Computed values

We ran DFT-r2SCAN on Ta2NbSi2C5 [P3m1] (remark: without LO-TO splitting) and found that its highest-frequency Γ mode without LO–TO splitting is 781 1/cm.
When ScSO [Cmce, #64] is calculated with DFT-HSE06, the computed E_g^dir is 2.039 eV.
We ran r2SCAN+SOC on ordered Nb0.5Ta0.5C [R-3m, #166] and found that its volume per atom is 11.2 Å³/atom.
We ran mTASK on RbVCl3 [P63/mmc, #194] (remark: not the ground state) and found that its maximum local spin moment is 2.788 Bohr magnetons. Experiment gives it an ordered moment of 2.3 μB (for V, extrapolated to 0 K).
When LaYPd2O5 [Pm] is calculated with DFT-PBEsol, the bulk modulus B_0 is 147 GPa.
When Cs2LiScCl6 [Fm-3m] is calculated with DFT-PBEsol, the ΔH_f is -2.14 eV per atom.
When MgY2Cu [Cmmm, #65] is calculated with WC, the mean density of states in a window of roughly ±0.4 eV centred on E_F is 0.957 states/eV per atom.
We ran GW (G0W0 from PBEsol) on rock-salt ZrN [Fm-3m] and found that its computed band-gap energy is 0.00 eV. Experiment gives ZrN (Fm-3m) a band gap of 0 eV (a metal, no gap).